DFT results

At the DFT (LDA) level, ZnAt2 (space group P-3m1) shows a calculated minimum direct band gap of 1.331 eV.

At the DFT-PBEsol level, Pd4CuIn3 (space group P4/mmm) shows a mean atomic volume of 16.0 Å^3/atom.

At the r²SCAN+rVV10 level, WOBr2I2 (space group C2/m) shows a heat of formation of -1.06 eV/atom.

According to r²SCAN+D4, K2NiF4-type Ca2SiO4 (space group I4/mmm, tetragonal) has a static dielectric constant ε0 of 14.5.

At the DFT (r2SCAN) level, tetragonal La1 Sb1 Si2 (space group P4/mmm, tetragonal) shows a mean atomic volume of 22.8 Å^3/atom.

At the DFT-PBEsol level, HfV2C (space group Cmmm) shows a lowest ω_opt(Γ) (< 0 if imaginary) of 156.0 cm^-1.

According to PET-OMat-S (machine-learned potential), tetragonal Mg1 Rh3 V2 (space group P4/mmm, tetragonal) has a shear modulus (VRH average) of 70.46 GPa, an E_Hill of 183.1 GPa, an elastic stiffness coefficient c11 of 250.6 GPa, an elastic stiffness coefficient c12 of 86.78 GPa, an elastic stiffness coefficient c13 of 120.7 GPa and an elastic stiffness coefficient c33 of 210.4 GPa.

When In0.5Al0.5P (zincblende random alloy, F-43m) is measured, the smallest direct gap is 2.6 eV (film, low-temperature optical absorption). At the DD-RSH-CAM level, tetragonal Al1 In1 P2 (space group P-4m2, tetragonal) ((110)-plane biaxial strain: +1.5%) shows a calculated band gap Eg of 2.10 eV.

According to MN12-SX, trigonal Hg1 Se2 Zn1 (space group P3m1, trigonal) has a calculated band gap Eg of 0.58 eV.

At the DFT-PBEsol level, orthorhombic Mg1 Pb2 S1 Se2 (space group Imm2, orthorhombic) (uniaxially strained by -0.75% along [100]) shows a calculated minimum direct band gap of 1.008 eV.

At the DFT (r2SCAN) level, orthorhombic Cu1 Ni1 Ru1 Ta1 (space group Pmmm, orthorhombic) (-2.4% biaxial strain in (001), no Poisson relaxation) shows a density of states within about 0.2 eV of the Fermi energy of 0.174 states/eV per atom, an average vF of 4.385 10⁵ m/s, a strain-induced change in total energy of 29.77 meV atom⁻¹ and a mean biaxial stress (tension positive) of -16.06 GPa.

According to r²SCAN+D3(BJ), triclinic Br1 Cl2 I3 Sc2 (space group P1, triclinic) has a calculated minimum direct band gap of 2.490 eV.

At the DFT-PBEsol level, tetragonal Ge1 Hf2 Si1 Y2 (space group P4mm, tetragonal) shows an elastic stiffness coefficient c33 of 183.4 GPa, an elastic stiffness coefficient c44 of 49.90 GPa, a direction-averaged Drude plasma frequency of 2.868 eV, a Drude plasma energy ħω_p along the c axis of 1.459 eV, an orientation-averaged ρλ product of 19.17 10⁻¹⁶ Ω m² and a basal-plane resistivity scaling figure of merit (ρ0λ) of 14.39 10⁻¹⁶ Ω m².

When K3Ag3As2 (R-3m) is measured, the volume is 27.64 Å³/atom (diffraction). At the DFT (r2SCAN) level, K3Ag3As2 (space group R-3m) shows a mean atomic volume of 27.6 Å^3/atom.

At the DFT (r2SCAN) level, trigonal Cd2 Pd1 (space group P-3m1, trigonal) shows a mean atomic volume of 18.7 Å^3/atom.

According to hybrid DFT (HSE06), monoclinic Cr2 S1 Se3 (space group Cm, monoclinic) (remark: doubtful: it includes the strain energy of another functional's geometry) has a formation energy referenced to the P63/mmc phases of CrS2 and CrSe2 of -281.5 meV atom⁻¹.